Within DD-PBE0, Ga4Al3N7 in Cm is found to have a calculated width of the largest electronic gap close to EF of 4.334 eV and a calculated highest occupied to lowest unoccupied eigenvalue gap of 4.334 eV.

TlPS3 in Immm, #71 was studied in HSE06, where its calculated width of the largest electronic gap close to EF equals 2.844 eV and its calculated highest occupied to lowest unoccupied eigenvalue gap equals 2.844 eV.

C substituting for Se in chalcopyrite CuAlSe2 in I-42d (5% C) was studied in HSE06, where its calculated width of the largest electronic gap close to EF equals 1.896 eV and its calculated highest occupied to lowest unoccupied eigenvalue gap equals 0.396 eV. In experiments on undoped CuAlSe2 (chalcopyrite, I-42d), the band gap is 2.67 eV (298 K).

Within DD-RSH-CAM, H substituting for O (4-fold site) in fergusonite YNbO4 (site fraction 1/16) is found to have a calculated width of the largest electronic gap close to EF of 3.223 eV, a calculated highest occupied to lowest unoccupied eigenvalue gap of 2.660 eV, a net spin magnetisation per cell of 1 μB and a max. atomic spin moment ms of 0.724 μB. In experiments on undoped YNbO4 (C2/c), the band gap is 4.1 eV (powder, absorption edge and luminescence excitation).

Within HSE06, neutral interstitial Cu in Ge3P4 in P-43m, #215 (supercell size: 28 atoms) is found to have a calculated width of the largest electronic gap close to EF of 0.720 eV and a calculated highest occupied to lowest unoccupied eigenvalue gap of 0.000 eV.

A neutral Ti-on-W antisite in WTiO4 in P21, #4 (supercell size: 24 atoms) was studied in HSE06, where its calculated width of the largest electronic gap close to EF equals 2.704 eV and its calculated highest occupied to lowest unoccupied eigenvalue gap equals 0.000 eV.

Cd5ZnSe5Te in P3, #143 was studied in r²SCAN+rVV10, where its calculated width of the largest electronic gap close to EF equals 1.046 eV and its calculated highest occupied to lowest unoccupied eigenvalue gap equals 1.046 eV.

A neutral Ge vacancy (site 2 of 2) in YGe2TaO8 in I-4m2 (36-atom cell) was studied in HSE06, where its calculated width of the largest electronic gap close to EF equals 3.882 eV and its calculated highest occupied to lowest unoccupied eigenvalue gap equals 3.882 eV.

LaAs5 in P21/m, #11 was studied in HSE06, where its calculated width of the largest electronic gap close to EF equals 0.211 eV and its calculated highest occupied to lowest unoccupied eigenvalue gap equals 0.211 eV.

W substituting for Zn in zinc-blende ZnS in F-43m, #216 (site fraction 1/16) was studied in AM05, where its calculated width of the largest electronic gap close to EF equals 2.111 eV and its calculated highest occupied to lowest unoccupied eigenvalue gap equals 0.119 eV. Experiment gives undoped ZnS (zincblende, F-43m) a band gap of 3.7 eV (300 K).

Within PBEsol, a neutral Zn-on-Hg antisite (site 2 of 4) in MgHg4Zn3S8 in P3m1, #156 (supercell size: 48 atoms) is found to have a calculated width of the largest electronic gap close to EF of 0.462 eV and a calculated highest occupied to lowest unoccupied eigenvalue gap of 0.462 eV.

Within HISS, ordered Hg0.6Zn0.4Se in Cm, #8 is found to have a calculated width of the largest electronic gap close to EF of 0.764 eV and a calculated highest occupied to lowest unoccupied eigenvalue gap of 0.764 eV.

Within vdW-DF-cx, Cs2MoCl4Br2 in I4/mmm, #139 is found to have a calculated width of the largest electronic gap close to EF of 0.973 eV and a calculated highest occupied to lowest unoccupied eigenvalue gap of 0.000 eV.

Within HSE06, Ge substituting for Si in wadsleyite (Mg2SiO4) in Imma, #74 (site fraction 1/4) is found to have a calculated width of the largest electronic gap close to EF of 6.025 eV and a calculated highest occupied to lowest unoccupied eigenvalue gap of 6.025 eV. Experimentally, undoped Mg2SiO4 (forsterite, Pnma) has a band gap of 8.7 eV (300 K, normal-incidence specular reflectance).

As substituting for Se (site 1 of 3) in WMo3Se6Te2 in Cm (1 in 12) was studied in vdW-DF3-opt1, where its calculated width of the largest electronic gap close to EF equals 0.402 eV and its calculated highest occupied to lowest unoccupied eigenvalue gap equals 0.000 eV.

Sb substituting for Al in rhombohedral perovskite BiAlO3 (site fraction 1/8) was studied in DD-RSH-CAM, where its calculated width of the largest electronic gap close to EF equals 2.822 eV and its calculated highest occupied to lowest unoccupied eigenvalue gap equals 2.822 eV.

Within HSE06, P substituting for Se (site 2 of 2) in a sheet of ordered PtS0.5Se1.5 (site fraction 1/12) is found to have a calculated width of the largest electronic gap close to EF of 1.386 eV and a calculated highest occupied to lowest unoccupied eigenvalue gap of 0.000 eV.

Within HSE06, Sn substituting for In in Sc2InGaN4 in R3m, #160 (site fraction 1/4) is found to have a calculated width of the largest electronic gap close to EF of 1.796 eV and a calculated highest occupied to lowest unoccupied eigenvalue gap of 0.000 eV.

Ru substituting for W in tungstenite (WS2) in P63/mmc, #194 (site fraction 1/8) was studied in OFR2 (remark: doubtful: the moment doesn't fit the electron count, so bands are partly filled on this k-mesh), where its calculated width of the largest electronic gap close to EF equals 0.358 eV and its calculated highest occupied to lowest unoccupied eigenvalue gap equals 0.000 eV. Experiment gives undoped WS2 (2H, P63/mmc) a band gap of 1.35 eV (single crystal, 300 K, indirect, optical absorption).

Within HSE06+D3(BJ), Al substituting for Sn in HfSnPt2S8 in Cm, #8 (site fraction 1/4) is found to have a calculated width of the largest electronic gap close to EF of 1.343 eV and a calculated highest occupied to lowest unoccupied eigenvalue gap of 0.000 eV.

Sr substituting for Ba (7-fold site) in orthorhombic Ba2SiO4 in Pnma, #62 (site fraction 1/8) was studied in HSE06, where its calculated width of the largest electronic gap close to EF equals 6.458 eV and its calculated highest occupied to lowest unoccupied eigenvalue gap equals 6.458 eV.

Within vdW-DF-cx, N substituting for S (site 4 of 5) in Sn3PtS7Se in Cm, #8 (site fraction 1/14) is found to have a calculated width of the largest electronic gap close to EF of 0.418 eV and a calculated highest occupied to lowest unoccupied eigenvalue gap of 0.418 eV.

beta-Li3PO4 was studied in GW (G0W0 from r²SCAN), where its calculated width of the largest electronic gap close to EF equals 9.202 eV and its calculated highest occupied to lowest unoccupied eigenvalue gap equals 9.202 eV. Experimentally, Li3PO4 (Pnma) has an optical gap of 8.16 eV (single crystal, 293 K, optical absorption edge at K = 100 cm-1).

N substituting for O in RaBiO2I in C2/c, #15 (site fraction 1/12) was studied in HSE06, where its calculated width of the largest electronic gap close to EF equals 1.939 eV, its calculated highest occupied to lowest unoccupied eigenvalue gap equals 1.939 eV, its net spin magnetisation per cell equals 1 μB and its max. atomic spin moment ms equals 0.757 μB.

Ti substituting for Nb in Cu3Nb2O8 in P-1, #2 (site fraction 1/4) was studied in HSE06 (remark: not the ground state; doubtful), where its calculated width of the largest electronic gap close to EF equals 1.516 eV. Experiment gives Cu3Nb2O8 (P-1) a band gap of 2.5 eV (film, 145 nm, 295 K, UV-vis absorption edge).

A neutral vacancy on the Mg sublattice in Ba2Mg2Sb2O in P63/mmc, #194 (supercell size: 42 atoms) was studied in DD-RSH-CAM (remark: doubtful: the moment doesn't fit the electron count, so bands are partly filled on this k-mesh), where its calculated width of the largest electronic gap close to EF equals 0.790 eV, its calculated highest occupied to lowest unoccupied eigenvalue gap equals 0.000 eV, its net spin magnetisation per cell equals 1 μB and its max. atomic spin moment ms equals 0.099 μB.

Within rVV10, a neutral vacancy on the S sublattice in H3SBr in R3m, #160 (supercell size: 35 atoms) is found to have a calculated width of the largest electronic gap close to EF of 3.762 eV and a calculated highest occupied to lowest unoccupied eigenvalue gap of 3.762 eV.

Se substituting for S (site 2 of 3) in InGaS3 in P61, #169 (site fraction 1/18) was studied in HSE06, where its calculated width of the largest electronic gap close to EF equals 3.025 eV and its calculated highest occupied to lowest unoccupied eigenvalue gap equals 3.025 eV. Measurements on undoped InGaS3 (P61) find a band gap of 2.73 eV (imaging spectroscopic ellipsometry).

Ga substituting for In in InAl4P3Sb2 in R3m, #160 (site fraction 1/4) was studied in GW (G0W0 from r²SCAN), where its calculated width of the largest electronic gap close to EF equals 1.125 eV and its calculated highest occupied to lowest unoccupied eigenvalue gap equals 1.125 eV.

Within r²SCAN, InAsO4 in I41/amd, #141 is found to have a calculated width of the largest electronic gap close to EF of 2.572 eV and a calculated highest occupied to lowest unoccupied eigenvalue gap of 2.572 eV.

S substituting for Cl in K2MnCl6 in Fm-3m (1 in 24) was studied in RS-DDH (remark: doubtful), where its calculated width of the largest electronic gap close to EF equals 1.702 eV and its calculated highest occupied to lowest unoccupied eigenvalue gap equals 1.702 eV.

Within WC, a neutral Ge-on-Si antisite (site 1 of 4) in SnGeSi4N8 in Pm, #6 (supercell size: 28 atoms) is found to have a calculated width of the largest electronic gap close to EF of 2.867 eV and a calculated highest occupied to lowest unoccupied eigenvalue gap of 2.867 eV.